La4Bi2Te (space group I-42d); r²SCAN+rVV10; atomic volume 33 Å3/atom
SrNi2As2 (space group I4/mmm); PBEsol; atomic volume 17 Å3/atom
monoclinic HfO2 (space group P21/c); r²SCAN+U; atomic volume 12 Å3/atom [lab value: volume = 11.53 Å³/atom (diffraction)]
MgTiN2 (space group R-3m); r²SCAN+rVV10; atomic volume 10 Å3/atom
PbSc2Se4 (space group Pnma); r²SCAN+rVV10; atomic volume 24 Å3/atom
Hg3Cl2 (space group Fdd2); r²SCAN+D4; atomic volume 29 Å3/atom
14H-SiC (space group P3m1); r²SCAN; atomic volume 10 Å3/atom [lab value: volume = 10.35 Å³/atom (diffraction)]
ScInTe3 (space group R3m); HSE06; atomic volume 34 Å3/atom
In7GeIrO8 (space group F-43m); r²SCAN+rVV10; atomic volume 15 Å3/atom
CaMgAl (space group Cmcm); r²SCAN; atomic volume 24 Å3/atom
ScTe2 (space group P-3m1); r²SCAN+rVV10; atomic volume 30 Å3/atom
Ti3MoRh (space group Cmcm); r²SCAN; atomic volume 16 Å3/atom
Ga3AlSb4 (space group P-43m); r²SCAN+rVV10; atomic volume 29 Å3/atom
Ni (space group Fm-3m); revTPSS; atomic volume 10 Å3/atom [lab value: volume = 10.94 Å³/atom (diffraction)]
pseudowollastonite-type SrGeO3 (space group C2/c); r²SCAN+rVV10; atomic volume 16 Å3/atom [lab value: volume = 15.91 Å³/atom (293 K, diffraction)]
Sc6FeSb2 (space group P-62m); r²SCAN; atomic volume 22 Å3/atom [lab value: volume = 21.81 Å³/atom (diffraction)]
Sc3CrO6 (space group R-3); r²SCAN; atomic volume 11 Å3/atom
CrMn4Co10Ga5 (space group R-3m); r²SCAN; atomic volume 12 Å3/atom
κ-Hf9Mo4Fe; r²SCAN; atomic volume 19 Å3/atom
PbAl2Te4 (space group P4/nbm); r²SCAN+rVV10; atomic volume 32 Å3/atom
LuPtAu2 (space group Pmmn); r²SCAN; atomic volume 18 Å3/atom
Sr2MgReO6 (space group C2/m); r²SCAN; atomic volume 12 Å3/atom [lab value: Sr2MgReO6 (I4/mmm): volume = 12.30 Å³/atom (diffraction)]
BiScO4 (space group P2/c); r²SCANh; atomic volume 12 Å3/atom
Sr3CaGe8 (space group R32); r²SCAN; atomic volume 25 Å3/atom
BaGaF5 (space group P212121); r²SCAN+rVV10; atomic volume 14 Å3/atom [lab value: volume = 14.02 Å³/atom (diffraction)]
moncheite (PtTe2), treated as non-magnetic; r²SCAN; atomic volume 26 Å3/atom [lab value: PtTe2 (P-3m1): volume = 24.43 Å³/atom (diffraction)]
delafossite CuScO2 (space group R-3m); r²SCAN+U; atomic volume 13 Å3/atom [lab value: volume = 12.75 Å³/atom (diffraction)]
Zr3ZnN (space group Cmcm); r²SCAN+rVV10; atomic volume 17 Å3/atom
Co2(CO3)(OH)2 (space group P21/c); r²SCAN+U; atomic volume 9 Å3/atom
LaIrIn2 (space group Pbcm); r²SCAN; atomic volume 23 Å3/atom
SnGeO3 (space group R-3); r²SCAN+rVV10; atomic volume 15 Å3/atom
Sr3Al3N5 (space group P-1); r²SCAN; atomic volume 15 Å3/atom